Simulation summary

SnCdO3(100) (space group No. 62), 11.2 Å slab; HSEsol; calculated energy gap 2.39 eV [measured: bulk SnCdO3 (Pnma): band gap = 3.0 eV (powder)]
In3CuIr2Mg3(10-10) (space group No. 189), 13.2 Å slab; r²SCAN+D3(BJ)-ATM; E_vac − E_F 4.15 eV
Sn5AuP4(110) (space group No. 139), 11.1 Å slab; rev-vdW-DF2 (remark: doubtful: it includes the strain energy of another functional's geometry); surface energy σ 0.54 J m⁻²
Pt3HfMg2(10-10) (space group No. 164), 11.8 Å slab; rev-vdW-DF2; E_vac − E_F 4.01 eV
CuZrSi2 (space group No. 129), neutral Si antisite on the Cu site, vs. pure elements, 32 atoms/cell; GGA-PBEsol; formation energy E_f -0.14 eV
Al2NiPt (space group No. 225); MS0 (remark: doubtful: it includes the strain energy of another functional's geometry); E_form -0.92 eV per atom
Sn2Pb3S2Te3 (space group No. 8); GGA-PBEsol (remark: without LO-TO splitting); ω_max(Γ) 205 cm-1
La2Te5 (space group No. 11), Se-for-Te substitution (site 5 of 5), 1/20 substitution; vdW-DF-cx; electronic DOS in a window of about ±0.4 eV centered on the Fermi energy 0.264 states/eV per atom
Al4Ga3N7 (space group No. 166), Zn-for-Al substitution (site 2 of 2), x_Zn = 25%; HSE (remark: doubtful: the moment doesn't fit the electron count, so bands are partly filled on this k-mesh); calculated widest gap in the density of states around E_F 2.410 eV; calculated energy separation between the highest filled and lowest empty states 0.000 eV; net spin magnetization integrated over the cell 0.750 μ_B; largest atomic spin magnetic moment 0.544 μ_B
InY3Mg2 (space group No. 123); r²SCAN; E_form -0.32 eV per atom
SnCuAg (space group No. 139); PET-OMAD-S (machine-learned potential); G_VRH 9.94 GPa; VRH-averaged elastic modulus E 28.74 GPa; single-crystal elastic constant C11 116.1 GPa; single-crystal elastic constant C12 61.16 GPa; single-crystal elastic constant C13 73.26 GPa; single-crystal elastic constant C33 154.2 GPa
ordered Cd0.6Zn0.4Se0.2Te0.8(100) (space group No. 119), 6.6 Å slab; GGA-PBEsol; ionization potential 5.16 eV